Crystal	Symmetry	Functional	Incompressibility [GPa]	experiment
Ti₂HfCN₂	P3̄m1	LDA	284	-
Sn₄S₆TeSe	Pm	PET-OMAD-S+D3(BJ) (machine-learned potential)	38	-
rock-salt lead(II) selenide	Fm3̄m	PBEsol	54	bulk modulus = 54 GPa (clausthalite)
iron palladium	P6̄m2	MEAM (force field)	172	-
Zr₄Ni₃PdSn₄	P4̄3m	PET-OMat-S (machine-learned potential)	121	-
ordered HfSe₁.₅S₀.₅	Cm	PET-MAD-S 1.6+D3(BJ) (machine-learned potential)	33	-
ordered NaBr₀.₅Cl₀.₅	P4/mmm	SevenNet-l3i5 (machine-learned potential)	21	-
La₂CdSi	Amm2	MACE-MPA-0 (machine-learned potential)	45	-
Ga₄TaNb₃O₁₆	I4̄2m	PBEsol	181	-
Mg4S3Te	Pm	PBEsol	50	-
Al₅InP₂As₃Sb	P1	PBE	65	-
ordered InTe₀.₅Se₀.₅	P6₃mc	rev-vdW-DF2	23	-
zinc-blende cadmium telluride	-	RPBE	31	bulk modulus = 42 GPa (cubic ZnS type, mean cation polyhedral modulus, equals crystal's by symmetry)
PdNi5	C2/m	MEAM (force field)	187	-
YScInN₃	Imm2	MACE-MPA-0 (machine-learned potential)	172	-
K₄MnZnTe₄	I222	PBE	18	-
InSiGeNbO8	I-4m2	SevenNet-l3i5+D3(BJ) (machine-learned potential)	202	-
ordered InCl₀.₅I₀.₅	C2/m	PBEsol	20	-
rock-salt GaAs	Fm-3m	LDA	83	GaAs (cubic, F-43m): bulk modulus = 75 GPa
ordered PbS₀.₈Se₀.₂	R3̄m	PET-OMat-S (machine-learned potential)	48	-
LaCo₃Ni₂	Cmmm	MACE-MPA-0 (machine-learned potential)	126	-
SnSiGeO6	P1	SevenNet-l3i5 (machine-learned potential)	30	-
CoPdNi	I4mm	PBEsol	218	-
Cd₆Zn₄S₆TeSe₃	P1	Stillinger-Weber (force field)	67	-
HfPbSi₄N₈	P1	SevenNet-l3i5 (machine-learned potential)	151	-
AuCu₃	P6̄m2	EAM (force field)	127	AuCu3 (Pm-3m): bulk modulus = 152 GPa
LaCo₂Ni₂Zn	Ama2	PET-OMat-S (machine-learned potential)	117	-
Nb₃Ni₈	C2/m	MACE-MPA-0 (machine-learned potential)	213	-
TaNbC2	P-6m2	PET-OMat-S (machine-learned potential)	286	-
In₆As₅Sb	Cm	PET-OMAD-S (machine-learned potential)	51	-
Al4PAs2Sb	R3m	PBE	64	-
Hf₃ZrO₄S₂Te₂	P1	MACE-MPA-0 (machine-learned potential)	113	-